First-principles data

formula	space group	observed	method	remark	result
IrAsO4	I4_1md, #109	-	PBEsol	-	density of states N(E) averaged over approximately E_F ± 0.4 eV 0.372 states/eV per atom; spin polarization near E_F -5.14 %; maximum site-projected spin moment 0.081 μ_B
ZnTl2SiSe4	I-42m, #121	-	PBEsol	-	V/N 24.9 Å3/atom
M-type LuTaO4	C2/c, #15	-	AM05	doubtful: it includes the strain energy of another functional's geometry	formation energy from the elements -3.30 eV per atom
InGa5P6	P31m, #157	-	SCAN+rVV10	-	electron effective mass 0.17 m_e
LaAuO2	R-3m	-	vdW-DF-C09	-	calculated VBM–CBM gap 2.61 eV
Ti2Nb3CN4	P-6m2, #187	-	PBEsol	-	V/N 10.4 Å3/atom
Ta5Hg	P4/mmm	-	MACE-MPA-0 (machine-learned potential)	without LO-TO splitting	highest phonon wavenumber at q = 0 (without LO–TO splitting) 127 cm^-1
CuAlSe2	P42/m	CuAlSe2 (I-42d): volume 21.54 Å³/atom (diffraction)	PBEsol	-	V/N 24.7 Å3/atom
RhClBr2	C2/m	-	HSE06+D3	-	V/N 25.5 Å3/atom
KRbRuS2Cl4	I-4m2, #119	-	r2SCAN+D3(BJ)	-	electron effective mass 1.01 m_e
Mg4CuTl	I422, #97	-	PET-OMat-S (machine-learned potential)	-	stiffness matrix element C44 12.38 GPa; Hill-averaged Poisson ratio 0.395
CdHg4Se2Te3	I-4m2, #119	-	Stillinger-Weber (force field)	-	stiffness matrix element C44 20.45 GPa; Hill-averaged Poisson ratio 0.335; polycrystalline longitudinal sound velocity 2.981 km s⁻¹; polycrystalline transverse sound velocity 1.483 km s⁻¹; Debye temperature Θ_D from the average sound velocity 157.0 K